DFT results

LiPbLuF6 (P-6) / HSE06 hybrid DFT / calculated minimum vertical gap between the valence and conduction bands: 5.58 eV / calculated density: 7.16 g/cc / E_compound − E_competing phases: 86 meV atom⁻¹
ordered LiMg0.8Hg0.2 (C2/m) / r2SCAN meta-GGA / calculated band-gap energy: 0.00 eV
Mn2UGe2 (I4/mmm) / GGA-PBE / V/N: 16.6 A^3/atom [lab value: volume = 17.12 Å³/atom (diffraction)]
Rb2SnAs2 (Ibam) / r2SCAN+rVV10 / calculated density: 4.06 g/cc / E_compound − E_competing phases: -7 meV atom⁻¹ / atomisation energy per atom: 2.80 eV atom⁻¹
CrMoO4 (I41md), start: HSE06 / G₀W₀@HSE06 / G₀W₀(HSE06) fundamental gap: 1.76 eV / spin-conserving Eg^dir (G0W0/HSE06): 2.07 eV / spin splitting of the conduction band edge (HSE06+G0W0): 0.32 eV / VBM spin splitting (G0W0, HSE06 starting point): 1.63 eV
ordered K0.5Li0.5PO3 (C2) / G0W0 with the Bethe-Salpeter equation (from r2SCAN) / lowest direct exciton energy (G0W0+BSE): 8.22 eV / calculated exciton binding energy Eb accounted for in the optical band gap: 1.36 eV
Fe4Cu3NaO12 (Im-3) / r2SCAN meta-GGA / calculated density: 5.67 g/cc / E_compound − E_competing phases: -10 meV atom⁻¹ / atomisation energy per atom: 4.53 eV atom⁻¹ / DOS(EF): 0.19 per eV per atom
Zn2CaN2 (P6_3/mmc) / HSE06 hybrid DFT / calculated band-gap energy: 1.61 eV [lab value: Zn2CaN2 (crystalline Zn2CaN2, P-3m1): band gap = 1.9 eV (powder, 300 K, optical absorption)]
ZrOSe (P4/nmm) / HSE06 hybrid DFT / calculated minimum vertical gap between the valence and conduction bands: 1.36 eV
GaLaGe (P-3m1) / the RPA on formation and cohesion (on PBEsol's orbitals) / formation energy in the random phase approximation: -0.80 eV atom⁻¹
V2BeO6 (I4_122), nonmagnetic calculation / r2SCAN+U / ΔHf: -2.30 eV atom⁻¹
Re6HfB3 (P6_3mc) / r2SCAN meta-GGA / net spin moment: 0.00 Bohr magnetons per atom
Ni3LaB2 (P6/mmm) / r2SCAN meta-GGA / net spin moment: 0.00 Bohr magnetons per atom
CrCe2N3 (Immm) / GGA-PBE / largest atom-resolved magnetic moment: 1.54 μB / magnetization: 0.00 T / magnitude of the spin polarisation of the Fermi-level density of states: 0.0 % / lowest energy among non-FM spin configurations, referenced to FM: -125 meV per magnetic atom
EuZnF4 (I41/a) / r2SCAN meta-GGA / calculated density: 5.62 g/cc / atomisation energy per atom: 4.52 eV atom⁻¹ / DOS(EF): 0.38 per eV per atom
K2WO4 (Fd-3m) / r2SCAN meta-GGA / ΔHf: -2.34 eV atom⁻¹ [lab value: K2WO4 (C2/m): formation enthalpy = -1510.3 kJ/mol, or -2.2362 eV/atom]
PbSi2O6 (P-31m) / DD-r2SCANH with spin-orbit coupling / calculated band-gap energy: 4.04 eV
Ni3Ca2F15 (R3) / r2SCAN+U / V/N: 12.6 A^3/atom
MgAgRbI4 (I222) / r2SCAN+rVV10 / calculated minimum vertical gap between the valence and conduction bands: 3.72 eV
OsMnCaGe2 (I-4m2) / r2SCAN meta-GGA / V/N: 17.9 A^3/atom
LaMnNi2 (Fm-3m) / r2SCAN meta-GGA / V/N: 17.8 A^3/atom
Y2Te3 (Pnma) / r2SCAN+rVV10 / V/N: 32.1 A^3/atom
AlCs3H4I2 (C2) / r2SCAN meta-GGA / net spin moment: 0.00 Bohr magnetons per atom
Al5Au3La2 (Ibam) / GGA-PBEsol / net spin moment: 0.00 Bohr magnetons per atom
NbTeBr3 (P2/c), start: r²SCAN / GW (G₀W₀@r2SCAN) / calculated band-gap energy: 1.69 eV
MnRbCl2F (R3m) / r2SCAN+rVV10 / ΔHf: -2.27 eV atom⁻¹
inverse trirutile Cr2TeO6 / r2SCAN+U / ΔHf: -1.91 eV atom⁻¹
BaCrHO2 (Ama2) / r2SCAN meta-GGA / net spin moment: 0.00 Bohr magnetons per atom
FeAg2CsF6 (F-43m) / r2SCAN+U / calculated density: 5.33 g/cc / E_compound − E_competing phases: 77 meV atom⁻¹
ordered CsHg0.5Cd0.5F3 (Fm-3m) / PBE0 / V/N: 18.9 A^3/atom
Be2CaAsP (P2/m) / r2SCAN meta-GGA / V/N: 16.8 A^3/atom
lithium tetrafluoroaurate (C2/m) / r2SCAN meta-GGA / ΔHf: -1.89 eV atom⁻¹